compound, space group, case, method, remark, result, experiment
CuNbO₃, #148, -, DFT-HSE06, -, calculated E_g 2.4 eV, CuNbO3 (C2/m): band gap 2.0 eV
Ni₄Zn₃Sn, #12, -, DFT-r2SCAN, -, calculated E_g 0.0 eV, -
delafossite CuAlO₂, #166, -, DFT-r2SCAN, -, calculated density 5.14 g/cm^3; decomposition energy ΔE_d (compound minus competing phases) -27 meV per atom; E_coh 5.58 eV/atom, "density 5.104 g/cm³ (rhombohedral, X-ray)"
Ag2NiO2, R-3m, "(01-15) surface, slab: large", "learned potential, on a structure that it relaxed and DFT didn't", -, "H adsorption energy from a machine-learned potential (geometry optimized with that potential, not DFT) -1.07 eV; S adsorption energy from a machine-learned potential (geometry optimized with that potential, not DFT) 0.37 eV; E_ads(H) − E_ads(S) from an MLIP (MLIP-relaxed structure, no DFT relaxation) -1.43 eV", -
Na₂Ca₆Mn₈Si₁₅H₃O₄₂(BO₃), #1, -, r2SCAN+U, -, site magnetic moment (max.) 4.25 Bohr magnetons; magnetisation μ_0M 0.00 T; energetic preference for ferromagnetism over the lowest-lying alternative ordering -9 meV per magnetic atom, -
Zr2Fe3Ni, P-43m, -, DFT-r2SCAN, -, calculated density 7.72 g/cm^3; decomposition energy ΔE_d (compound minus competing phases) 50 meV per atom; E_coh 5.22 eV/atom; Fermi-level density of states 0.86 per eV per atom, -
AgBiS₂(210) surface, #123, -, r2SCAN+rVV10, perhaps lowered by a distortion, γ_surf 0.4 J/m², -
Mg₂P₇Br(0001) surface, #162, -, DFT-r2SCAN, -, γ_surf 0.0 J/m², -
YbIr₂Ge₂, #129, -, DFT-r2SCAN, -, calculated E_g 0.0 eV, -
Zn₂Ti₃O₈(201) surface, #14, -, DFT-r2SCAN, -, VBM depth below vacuum 7.5 eV, -
Li₂GdScNb₂₀O₃₂, #1, -, DFT-r2SCAN, -, volume per atom 13 Å3/atom, -
Ba3(O2)7, C2/m, -, r2SCAN+rVV10, -, calculated density 4.15 g/cm^3; decomposition energy ΔE_d (compound minus competing phases) 40 meV per atom; E_coh 3.88 eV/atom; Fermi-level density of states 0.19 per eV per atom, -
RbNbO3, Pm-3m, -, DFT-r2SCAN, -, formation enthalpy -2.7 eV/atom, -
Mg2AlNbO6, R3, -, DFT-r2SCAN, -, bulk elastic modulus 176 GPa, -
Rh2ZnIn, Fm-3m, (211) surface, r2SCAN+rVV10, -, workfunction 4.6 eV, -
La₇Ti₈Sb₈O₄₅(TeO₃), #1, -, DFT-HSE06, the magnetic order is undecided, magnetic moment 0.0 μB per atom, -
BeTe, #216, face: (1 0 0), r2SCAN+rVV10, -, area fraction of {100} facets in the Wulff shape 0.0 %, -
LuO(OH), #11, -, DFT-HSE06, -, "calculated smallest direct band-gap energy E_g,dir 5.61 eV", -
LiNi16Si24Te8, P-3m1, -, DFT-r2SCAN, -, magnetic moment 0.0 μB per atom, -
ordered Na₁.₅Li₁.₅Sb, #164, -, r2SCAN+rVV10, -, formation enthalpy -0.6 eV/atom, -
Cs₃AuO, #62, -, DFT-r2SCAN, -, volume per atom 38 Å3/atom, Cs3AuO (P63/mmc): volume 37.49 Å³/atom (diffraction)
LaCuTe2, P3m1, -, r2SCAN+rVV10, -, "calculated smallest direct band-gap energy E_g,dir 1.48 eV", -
BeGeAs2, P41212, (103) surface, DFT-r2SCAN, -, γ_surf 0.7 J/m², -
LiFeIr2, Fm-3m, -, DFT-r2SCAN, -, calculated E_g 0.0 eV, -
Li₂H₄TeO₆, #12, -, DFT-r2SCAN, -, high-frequency dielectric constant ε_∞ (r2SCAN) 2.93, -
BeAl₂SeS₃, #62, -, HSE06+D3, -, volume per atom 19 Å3/atom, -
Ti₂Os₃Ge, #164, -, DFT-r2SCAN, -, volume per atom 14 Å3/atom, -
Y₃O₃ClF₂, #164, -, r2SCAN+rVV10, -, calculated density 4.72 g/cm^3; decomposition energy ΔE_d (compound minus competing phases) 41 meV per atom; E_coh 6.71 eV/atom, -
LiMgB₁₅C₃N₁₂, #147, -, DFT-HSE06, -, "calculated smallest direct band-gap energy E_g,dir 1.72 eV", -
zircon ScVO₄, -, -, "HSE06 (on a learned potential's structures, which DFT didn't relax again where its forces were small, with any size correction from that potential's own relaxations, and in HSE06's lattice)", -, HSE06-calculated migration energy E_m for 3D diffusion of H_i 0.60 eV, -
BHS, #160, -, r2SCAN+rVV10, -, formation enthalpy -0.4 eV/atom, -
ordered CdTe₀.₅Se₀.₅, #115, -, HSE06+D3, -, formation enthalpy -0.6 eV/atom, -